Computed values

Calculations on CsHTe (space group P21/m) (at 2 GPa) with HSE06 yield a calculated direct gap Eg,dir of 2.358 eV.
Calculations on Nb3ZrBi2P2 (space group P3m1) with OFR2 yield a cell volume per atom of 19.9 Å3/atom.
With PET-MAD-S 1.6 (machine-learned potential), we obtain for ScRu2P2 (space group I4/mmm) a minimum optical phonon frequency ω_min at the Γ point (imaginary modes negative) of 148.7 1/cm.
With MS-PBEl, we obtain for VNi2Al (space group P4/mmm) (-1% equibiaxial strain in (001)) a cell volume per atom of 11.7 Å3/atom.
With PET-OMAD-S (machine-learned potential), we obtain for In3Sn4 (space group C2/m) a cell volume per atom of 28.5 Å3/atom.
Calculations on ordered In0.8Al0.2P0.2As0.8 (space group Cm) with r2SCAN yield a lattice parameter along the a axis of 14.02 Å, a cell length b of 4.219 Å, a c lattice constant of 10.36 Å, a crystallographic density Dx of 5.092 g cm⁻³, a mean NN distance of 2.547 Å and a cell angle beta (conventional cell) of 119.6 °.
With MS0, we obtain for Ta2Mo5 (space group R-3m) a calculated band gap of 0.00 eV.
Calculations on tantalum disulphide (TaS2) (space group R3m) (at 6 GPa) with HSE06+D3(BJ) yield a cell volume per atom of 16.8 Å3/atom. Measurements on TaS2 (Fmm2) at ambient pressure find a volume of 35.06 Å³/atom (diffraction).